First-principles data

trigonal NaTi5O4 in P-3m1 / r²SCAN+rVV10 / shear modulus 122 GPa / Young's modulus 298 GPa
triclinic Ba16CuAl6NbSb8S40 in P1 / HSEsol / volume 26.3 Å³/atom
monoclinic InSn2Se2Br in P21/m / r²SCAN+rVV10 / formation energy -0.55 eV/atom
tetragonal KGaO2 (potassium metagallate) in I-42d, face: (0 0 1) / r²SCAN+rVV10 / share of the equilibrium shape on {001} 5 %
hexagonal Ca4Ge2S3 in P63/mmc / r²SCAN+rVV10 / net magnetic moment 0.00 μB/atom
KGa3O5 in Pna21, (011) surface / r²SCAN / surface energy 0.90 J/m2
triclinic GaHf7Ge15AsO48 in P1 / r²SCAN / net magnetic moment 0.00 μB/atom
ScCoSi in P-62m / r²SCAN (remark: the magnetic order is undecided) / largest atomic moment 1.36 μB / magnetisation 0.09 T / size of the spin polarisation at Fermi level 26 % / lead of parallel spins over the best other order -20 meV per magnetic atom
K2Zn3Se4 in P-4m2 / HSE / calculated band gap 2.15 eV; vs expt.: K2Zn3Se4 (P2/c): band gap 2.97 eV (powder, diffuse reflectance)
cubic CdIn2Se2S2 in F-43m, (3 1 0) slab / r²SCAN / surface energy 0.49 J/m2
monoclinic InVTe2O8 in P21/c / r²SCAN+rVV10 / bulk modulus 51 GPa
Ba2NI in R-3m / r²SCAN+rVV10 / net magnetic moment 0.00 μB/atom
CuMg8Ni15O24 in Cm / HSE (remark: the magnetic order is undecided) / net magnetic moment 0.02 μB/atom
trigonal Zr21Si6C6N22 in P-3m1 / GGA-PBEsol / formation energy -1.54 eV/atom
monoclinic Cu28Be3Ge5 in Cm / r²SCAN / density 8.56 g/cm³ / energy above competing phases 41 meV/atom / cohesive energy 3.86 eV/atom / states at Fermi level 0.29 per eV per atom
Tl2WO6 in P2/c / r²SCAN+rVV10 / bulk modulus 105 GPa
tetragonal Be5CN2 in I-4m2 / r²SCAN / shear modulus 168 GPa / Young's modulus 393 GPa
triclinic BaTeO2F4 in P1 / r²SCAN / shear modulus 22 GPa / Young's modulus 56 GPa
monoclinic Mn4Fe3CuAs4 in Pm / r²SCAN / net magnetic moment 0.25 μB/atom
triclinic AlRhBr2Cl4 in P-1, Be_{Al} defect / the study of a defect (r²SCAN+rVV10, against HSE06's band edges, with one trapped carrier's self-interaction removed) / dopant's formation energy in mid-gap 1.56 eV
CaMgO2 in R-3m / HSE / calculated least direct gap 6.09 eV
rhombohedral Zn3Ge5Re4O6N10 in R3m / DD-r²SCANH with spin-orbit coupling / excess of the least direct gap over the band gap by DD-r2SCANH 0.06 eV
monoclinic K2Ni2Si2O7 in C2/m, Vac_{O}^0 defect, μ_O at the O-rich limit / r²SCAN+U / formation energy 5.63 eV
ZrNb2C2 in R-3m / r²SCAN / volume 13.7 Å³/atom
hexagonal Mg3ScN3 in P63/mmc / r²SCAN / bulk modulus 140 GPa
orthorhombic Al2Si2O7 in Pnma / r²SCAN / density 2.39 g/cm³ / energy above competing phases 76 meV/atom / cohesive energy 6.39 eV/atom; vs expt.: Al2Si2O7 (metakaolinite): density 2.6 g/cm³ (298 K)
triclinic Cu3O2(O2) in P-1 / r²SCAN+U+rVV10 / density 6.25 g/cm³ / energy above competing phases 144 meV/atom
rhombohedral Ca2Cd2As2Se in R-3m / r²SCAN+rVV10 / bulk modulus 56 GPa
rhombohedral Ni17O16 in R3m / r²SCAN / largest atomic moment 1.60 μB / magnetisation 0.00 T / lead of parallel spins over the best other order -113 meV per magnetic atom
cubic Co2Rh2Ga3Al in Pn-3m / r²SCAN / largest atomic moment 1.14 μB / magnetisation 0.00 T / size of the spin polarisation at Fermi level 0.00 % / lead of parallel spins over the best other order -98 meV per magnetic atom
rhombohedral Zr2W3Re in R-3m, (12-32) slab / LDA / surface energy 3.42 J/m2
orthorhombic Mg2In12Sn10PTe23 in Imm2 / r²SCAN+rVV10 / density 6.46 g/cm³ / cohesive energy 3.09 eV/atom / states at Fermi level 0.326 per eV per atom